{"formula": "CsAsF6", "sg": "R-3m", "xc": "rVV10", "calculated energy gap [eV]": 4.98}
{"formula": "CaCrO4", "sg": "I41/amd", "case": "at 5 GPa", "xc": "PBEsol", "mean atomic volume [Å^3/atom]": 12.8, "measured": "CaCrO4 (I41/amd) at ambient pressure: volume 13.89 Å³/atom (diffraction)"}
{"formula": "AuReO4", "sg": "I-4", "xc": "HSE06", "calculated energy gap [eV]": 2.48}
{"formula": "CsInO2", "sg": "R-3m", "xc": "PBEsol+D3", "hole effective mass mh* harmonically averaged over directions [mₑ]": 0.880, "Voigt–Reuss–Hill shear modulus [GPa]": 47.06, "Young's modulus (Voigt–Reuss–Hill average) [GPa]": 120.8, "elastic stiffness constant C11 [GPa]": 177.9, "elastic stiffness constant C12 [GPa]": 67.39}
{"formula": "SrCuAg", "sg": "P-6m2", "xc": "LDA", "density of states within about 0.2 eV of the Fermi energy [states/eV per atom]": 0.392}
{"formula": "Y2SnMoO8", "sg": "I-4", "xc": "PBEsol", "incompressibility [GPa]": 137}
{"formula": "TiF4", "sg": "Fdd2", "xc": "r2SCAN0", "calculated energy gap [eV]": 7.84}
{"formula": "TeO2", "sg": "C2", "case": "at 3 GPa", "xc": "r2SCAN", "remark": "without LO-TO splitting", "top zone-centre optical mode [1/cm]": 772, "measured": "TeO2 (alpha-TeO2 tetragonal, P41212) at ambient pressure: highest zone-centre phonon 784 cm⁻¹ (single crystal, polarized Raman)"}
{"formula": "Be3ZnS3Se", "sg": "R3m", "xc": "PET-MAD-S 1.6+D3(BJ) (machine-learned potential)", "incompressibility [GPa]": 86}
{"formula": "Cd2HgCu2S5", "sg": "R3m", "xc": "r2SCAN", "formation energy from the elements [eV per atom]": -0.40}
{"formula": "V2Co3", "sg": "I4/mmm", "case": "at 16 GPa", "xc": "PBEsol+SOC", "magnetization M [Bohr magnetons per atom]": 0.36}
{"formula": "CaZn3Al", "sg": "I4mm", "xc": "r2SCAN", "mean atomic volume [Å^3/atom]": 19.1}